[PBEsol] B19 TiAu [Pmma], biaxial ε_∥ = +0.5%, (001) plane: net magnetic moment μ = 0.26 μ_B/atom
[LDA] Zr3Ir2RhAl3 [P-62m]: cell volume per atom = 16.6 Å^3/atom
[MACE-MPA-0 (machine-learned potential)] Nb2P3 [P-6m2]: second-order elastic constant C44 = 70.25 GPa, VRH Poisson's ratio = 0.287, longitudinal acoustic velocity (polycrystalline average) = 6.838 km/s, aggregate shear-wave velocity V_S = 3.739 km/s, Debye temperature from elastic constants = 488.6 K
[r2SCAN] K6B2Sb2AsP [P1]: electron effective mass = 0.73 m_0
[r2SCAN-L] AuAg [Pmmn]: cell volume per atom = 17.9 Å^3/atom
[HSE06] Cu2Zn3 [P-3m1]: density of electronic states g(E) within roughly 0.2 eV on either side of the Fermi level = 0.309 states/eV per atom
[LDA] RbScS2 [P63/mmc] (remark: without LO-TO splitting): highest-frequency Γ mode without LO–TO splitting = 370 cm-1
[PET-OMAD-S (machine-learned potential)] ZrRu6P4 [P-6m2] (remark: without LO-TO splitting): highest-frequency Γ mode without LO–TO splitting = 460 cm-1
[r2SCAN] TiNbAl4 [Amm2]: room-temperature resistivity = 15.8 μΩ·cm
[r2SCAN] Ir2CoNi [C2/m], +1.5% uniaxial strain along [100]: cell volume per atom = 12.9 Å^3/atom
[vdW-DF-C09] InPS4 [I222]: theoretical band gap = 1.53 eV [expt.: InPS4 (I-4): band gap = 3.44 eV]
[optPBE-vdW] ZrGeO4 [I41/amd], -1% biaxial strain in the (001) plane: strain energy = 2.734 meV atom⁻¹, average in-plane normal stress (+ tensile, − compressive) = -3.361 GPa
[HSE06] Mg2ScSn [P4/mmm], biaxially strained by +2.4% in the (001) plane, cell otherwise fixed: lowest zone-center optical phonon frequency (negative if imaginary) = 134.8 cm-1
[r2SCAN+rVV10] MnW3B8 [Fmmm] (remark: not the ground state): net magnetic moment μ = 0.35 μ_B/atom
[PBEsol] MgZnCdBeSe4 [I-4]: formation energy = -0.80 eV per atom
[r2SCAN] MnSiO3 [R-3], on the lattice of MnGeO3: lowest zone-center optical phonon frequency (negative if imaginary) = 140.3 cm-1